Simulation summary

* neptunium(III) chloride (NpCl3) in No. 176: r2SCAN+rVV10 mean atomic volume 25.2 Å^3/atom [experiment: volume 25.36 Å³/atom (diffraction)]
* trithorium tetranitride (Th3N4) in No. 166, temp. 600 K: r2SCAN lattice thermal conductivity along the a axis 3.0 W m-1 K-1, b-axis lattice thermal conductivity 3.0 W m-1 K-1, phonon thermal conductivity parallel to c 2.4 W m-1 K-1
* Zr2Pt2AlBi in No. 122: r2SCAN maximum squared thickness-shear coupling factor 0.0 %, thin-film piezo coefficient e31f (max.) 0.07 C m⁻², maximum thin-film energy harvesting figure of merit 0.02 GPa
* Cr3Ge in No. 223: r2SCAN dν/dP of the highest-wavenumber mode 8.6 cm-1/GPa, Grüneisen parameter of the highest-frequency mode 2.13, minimum mode Grüneisen parameter for frequencies at or above 50 cm-1 1.29, B 70 GPa
* Sr3Te4O11 in No. 2, conduction-band electrons: HSE06 with spin–orbit coupling Seebeck coefficient α for a doping density of 1e+18/cm³ at 600 K -667 μV K⁻¹, Seebeck coefficient α for a doping density of 1e+19/cm³ at 600 K -469 μV K⁻¹, Seebeck coefficient α for a doping density of 1e+20/cm³ at 600 K -270 μV K⁻¹, Seebeck coefficient α for a doping density of 1e+21/cm³ at 600 K -67 μV K⁻¹
* Cu2In2Se3S in C2, holes: r2SCAN with spin–orbit coupling (remark: The undoped crystal's own electrons and holes change the coefficient by 10 μV/K or more up to 10¹⁸ per cm³ at 300 K, up to 10¹⁹ at 600 K and up to 10²⁰ at 900 K, and the second set's often at heavier doping and lower temperature too. Those values, of which some even have their sign reversed, hang on the gap, and on giving electrons and holes the same relaxation time. r2SCAN usually makes a gap too narrow. HSE06 gives these bands a gap of 0.85 eV) Seebeck coefficient α for a doping density of 1e+18/cm³ at 600 K -87 μV K⁻¹, Seebeck coefficient α for a doping density of 1e+19/cm³ at 600 K 133 μV K⁻¹, Seebeck coefficient α for a doping density of 1e+20/cm³ at 600 K 287 μV K⁻¹, Seebeck coefficient α for a doping density of 1e+21/cm³ at 600 K 127 μV K⁻¹
* LiHoW2O8 in P2/c, at 300 K: r2SCAN lattice component of thermal conductivity (κl) 1.5 W m-1 K-1, lattice thermal conductivity κ_pure of isotopically pure material 1.5 W m-1 K-1, lattice thermal conductivity at a grain size of 100 nm 1.4 W m-1 K-1, thermal diffusivity of the lattice 0.58 mm²/s, CV/V 2.56 MJ/(m³ K), heat-capacity-weighted relative anharmonic linewidth (% of phonon frequency) 5.3
* Zn4TeSe2S in I-42m: r2SCAN phonon frequency ω of the mode with the highest Raman intensity 179 cm⁻¹, strongest Raman peak area as % of total spectral area 56, Raman scattering efficiency of the most intense mode 240 ×10⁻⁹ per cm per sr, total Raman scattering efficiency 430 ×10⁻⁹ per cm per sr, mean ε∞ 6.58